AuAlTe2 (space group R3m), (11-20) surface, 4.5 Å film / GGA-PBEsol / calculated smallest direct gap 1.981 eV
(11-20) Ga2BSbAs2 surface (space group P3m1), film thickness 3.9 Å / HSEsol / calculated smallest direct gap 2.122 eV
ordered SnS0.5Se0.5 (space group Pmn21) / RPBE / calculated smallest direct gap 0.758 eV
(11-20) ordered ZnS0.5Te0.5 surface (space group P3m1), film thickness 8.1 Å / HSE06@PBE / calculated smallest direct gap 2.855 eV
WMoSSe3 (space group Pmn21), sheet, 2 layers / PBE+D3(BJ) / calculated smallest direct gap 1.208 eV
ScIn3Te4, (100) film, about 8 Å thick, with Se for the outermost Te / HSE / calculated smallest direct gap 1.380 eV
ordered Mo0.75W0.25SSe (space group R3m), isolated sheet, 2-layer slab / r2SCAN+D3(BJ) / calculated smallest direct gap 1.130 eV
BN (space group F-43m), (110) surface, 3.8 Å film / HSE06@PBE / calculated smallest direct gap 2.172 eV; vs experimental value: BN (hexagonal (layered), P63/mmc): smallest direct gap 6.42 eV (film, 300 K, photocurrent excitation spectroscopy)